First-principles data

a learned potential, on a structure that the potential relaxed and DFT didn't predicts that zinc difluoride in Fm3̄m has a MLIP-relaxed volume (no DFT relaxation) of 10.17 Å³/atom, a formation energy from a machine-learning potential on its own relaxed structure without DFT relaxation of -2.517 eV atom⁻¹ and a ΔE_MLIP vs. competing phases (MLIP-relaxed, not DFT-relaxed) of 141 meV/atom. Measurements on ZnF2 (P42/mnm) find a volume of 11.56 Å³/atom (293 K, diffraction) and a formation enthalpy of -764.4 kJ/mol (298 K, fluorine bomb calorimetry).